DFT results

crystal, space group, theory, result, expt.
ErBi2O4Br, P4/mmm, r2SCAN, O 2p orbital occupancy per atom 5.0; O 2p-band center vs. VBM (occupied states) -2.50 eV; Br 4p orbital occupancy per atom 5.5; Br 4p-band center vs. VBM (occupied states) -1.78 eV, -
trigonal In3Ni2, "P-3m1, No. 164", r2SCAN, formation energy per atom -0.22 eV per atom, "formation enthalpy -103.6 kJ/mol (298.15 K, experimental value quoted from Schmid)"
orthorhombic RhNiCr, "Imm2, No. 44", r2SCAN, average volume per atom 12.4 Å³/atom, -
hexagonal PdSc6Sb2, "P-62m, No. 189", r2SCAN, volume-normalized absorption cross section of a small nanosphere in water (400–700 nm) 17 μm²/μm³; volume-normalized absorption cross section of a small nanosphere in water (700–1350 nm) 6.8 μm²/μm³, -
triclinic Ru2Li6O7, "P-1, No. 2", r2SCAN, mean Ru spin magnetic moment including the spin polarization it induces 2 μB, -
In14SnBi, P4/mmm, r2SCAN, calculated E_g (with SOC) 0.00 eV, -
monoclinic RuCu2Ac3O9, "C2/m, No. 12", r2SCAN+U, "Ru 4d orbital occupancy per atom 5.5; ruthenium 4d band centre (filled states only, Fermi level at zero) -5.46 eV; O 2p orbital occupancy per atom 4.8; oxygen 2p band centre (filled states only, Fermi level at zero) -3.91 eV", -
cubic Pb2Rb2O3, "I213, No. 199", HSE06, calculated direct gap E_g^dir 2.58 eV; calculated E_g (with SOC) 1.88 eV; calculated smallest same-k valence-to-conduction gap with SOC 1.90 eV, -